Computed values

tetragonal Fe2Co3Pt3 in P-4m2, tetragonal, under biaxial strain of +1.6% in the (001) plane, other dimensions fixed by AM05 => magnetic moment per atom 1.5 Bohr magnetons per atom
zinc-blende CdSe in F-43m by SevenNet-l3i5 (machine-learned potential) => average volume per atom 30 Å³ per atom; vs expt.: CdSe (P63mc): volume = 28.05 Å³/atom (diffraction)
HfZrO4 in Pc, +2% uniaxial strain along [010] by HSE06@PBE => theoretical E_g 5.8 eV
Ruddlesden-Popper Sr2ZrO4, -0.5% [110] uniaxial strain by DFT-r2SCAN => mean strain normal to the load axis 0.147 %
corundum V2O3 in R-3c, -3% biaxial strain in the (10-10) plane, other dimensions held by DFT-PBEsol => average DOS within approximately ±0.2 eV of the Fermi level 0.385 states/eV per atom, spin polarisation in the vicinity of the Fermi level 17.69 %, largest on-site spin moment 0.955 μB, average of the two in-plane principal stresses (tension taken as positive) -20.29 GPa; vs expt.: unstrained V2O3 (R-3c): ordered moment = 1.2 μB (for V)
monoclinic ordered Ge1.5Si1.5N4 in C2, monoclinic, under biaxial strain of +2.25% in the (010) plane, other dimensions fixed by HSE06@PBE => theoretical E_g 3.6 eV
monoclinic YSc3Al2N6 in Cm, monoclinic by PET-OMAD-S (machine-learned potential) => enthalpy of formation -1.6 eV atom⁻¹
CoBr2 in P-3m1, spins ferromagnetic by LDA+U (remark: doubtful: the run may have ended in a false, metastable or unconverged electronic or spin state) => average volume per atom 21 Å³ per atom